Simulation summary

Experimentally, ScN (Fm-3m) has a band gap of 0.9 eV. HSE06 hybrid DFT predicts that zinc-blende ScN (F-43m) has a calculated E_g of 3.60 eV. DFT (PBEsol) gives MoTi3Ge4 (R3) (on the lattice of MoMn3Ge4) a calculated E_g of 0.00 eV. Experiment gives ZrO2 (monoclinic, P21/c) a highest zone-centre phonon of 753 cm⁻¹ (powder, Raman spectroscopy). PET-OMat-S (machine-learned potential) predicts that cubic zirconia (remark: without LO-TO splitting) has a maximum zone-center phonon frequency (no LO-TO splitting) of 545 1/cm. PW91 predicts that PbCdSSe (#156) (lattice parameters set to CdHgSSe values) has a calculated E_g of 0.34 eV.